Simulation summary

We ran DFT (PBEsol) on low quartz (silicon dioxide) (+2% biaxial strain in the (0001) plane) and found that its volume is 13.4 Å³ per atom. In experiments on unstrained SiO2 (P3121), the volume is 12.56 Å³/atom (diffraction).
When simple cubic tin is calculated with DFT (PBEsol), the volume is 27.9 Å³ per atom. In experiments on Sn (I41/amd), the volume is 27.05 Å³/atom (diffraction).
We ran DFT (PBE) on gallium aluminum oxide (GaAlO3) (R-3) (R-3 order with 25% unlike pairs) and found that its volume is 9.4 Å³ per atom.
We ran SevenNet-0 (machine-learned potential) on calcium magnesium oxide (P4/mmm) and found that its volume is 12.1 Å³ per atom.
When Cd8S2Se3Te3 (Pmm2) is calculated with DFT (PBE), the volume is 27.0 Å³ per atom.
We ran DFT-LDA on In2ZnP2I2 (R3m) and found that its volume is 28.6 Å³ per atom.
When ZnTa2O6 (P42/mnm) is calculated with SevenNet-l3i5 (machine-learned potential), the volume is 11.9 Å³ per atom. As measured, ZnTa2O6 (Pbcn) has a volume of 11.32 Å³/atom (diffraction).
When Mo2GeC (P-4m2) is calculated with DFT (PBEsol), the volume is 15.6 Å³ per atom.